First-principles data

| compound | symmetry | case | method | volume [Å³/atom] | measured |
|---|---|---|---|---|---|
| Al2W | Fm-3m | - | DFT-PBEsol | 18.5 | - |
| delta′-niobium(III) nitride | - | +2% biaxial strain in the (0001) plane | DFT-PBEsol | 10.7 | unstrained NbN (P63/mmc): volume 10.55 Å³/atom (diffraction) |
| Sr2Cl2BrI | R3m | +3.6% biaxial strain in the (0001) plane | PET-MAD-S 1.6+D3(BJ) (machine-learned potential) | 34.1 | - |
| ZnMgHg2S4 | P3m1 | P3m1 order with 20% unlike pairs | PET-MAD-S 1.6+D3(BJ) (machine-learned potential) | 23.2 | - |
| GePt3S4 | Pmmm | - | PET-OMAD-S (machine-learned potential) | 19.3 | - |
| Mo3WN4 | C2/m | +2.4% biaxial strain in the (100) plane | DFT (r2SCAN) | 10.4 | - |
| Sn2SSe | Pmm2 | - | revPBE | 27.7 | - |
| Ta2WMo2 | Fmmm | - | PET-OMat-S (machine-learned potential) | 16.8 | - |
| ZnCdS2 | P-4m2 | -3% uniaxial strain along [100] | DFT-PBE | 22.7 | - |
| Ba3TiO5 | I4/mcm | at 8 GPa | DFT-PBE | 16.7 | - |
| fluorite-type SrCl2 | Fm-3m | - | PET-OMat-S+D3(BJ) (machine-learned potential) | 28.1 | volume 28.30 Å³/atom (diffraction) |
| Ge2N2O | Cmc2_1 | - | DFT-PBEsol | 14.0 | volume 13.68 Å³/atom (diffraction) |
| B3 aluminum monophosphide | - | - | DFT (r2SCAN) | 20.6 | - |
| Pb2SO5 | C2/m | - | DFT-PBE | 16.5 | volume 15.39 Å³/atom (diffraction) |
| Si6GeSn5 | P3m1 | - | DFT-PBE | 26.8 | - |
| Pb5CdTe6 | C2/m | +4.5% uniaxial strain along [010] | DFT-PBE | 34.8 | - |